CuZnHgBSe4 [I-4] / r2SCAN meta-GGA / average electron effective mass 0.09 m_e
silicon-III, at p = 4 GPa / rSCAN / volume 17.6 Å³/atom; vs experimental value: Si (Ia-3) at ambient pressure: volume = 18.26 Å³/atom (diffraction)
monoclinic HgPb₂Sn₃Te₆ [C2/m] / r2SCAN meta-GGA / formation energy -0.30 eV atom⁻¹
monoclinic Mg₃CdO₂S₂ [C2] / DFT (PBEsol) / static dielectric constant 8.3
Ir2ZnGa [P4/mmm], on the lattice of Ir2ZnAl / r2SCAN meta-GGA / ρλ figure of merit for basal-plane transport 10.88 10⁻¹⁶ Ω m² / ρ × λ parallel to the c axis 11.75 10⁻¹⁶ Ω m²
cubic Y₃ScAg₄ [Im3̄m] / DFT (PBEsol) / speed of sound (longitudinal, polycrystalline) 4.102 km/s / transverse acoustic velocity vT in polycrystalline form 2.045 km/s / Debye temperature derived from elastic moduli 243.5 K
orthorhombic MnNiO₂ [Cmmm], at p = 8 GPa / DFT (PBEsol) / volume 9.0 Å³/atom
Sb4Si3GeS4 [I-42m] / DFT-LDA / electronic density of states near the Fermi level (within about 0.4 eV) 0.456 states/eV per atom
rhombohedral CaCdRuZn₃ [R3m] / optPBE-vdW / volume 18.0 Å³/atom
rhombohedral NaCaSeCl [R3m] / MS2 / volume 25.4 Å³/atom
monoclinic Hf₂ZrS₂Te₃Se [Cm] / DFT-LDA (remark: doubtful: it includes the strain energy of another functional's geometry) / energy of mixing ΔE_mix (reference states: Hf₂ZrS₂Se₄ and Hf₂ZrS₂Te₄, both in space group C2/m) -1.198 meV/atom
TaVNb2W2C6 [Amm2] / HSE06 hybrid DFT / electronic density of states near the Fermi level (within about 0.4 eV) 0.369 states/eV per atom / highest zone-center phonon frequency of the computed cell 695.4 cm^-1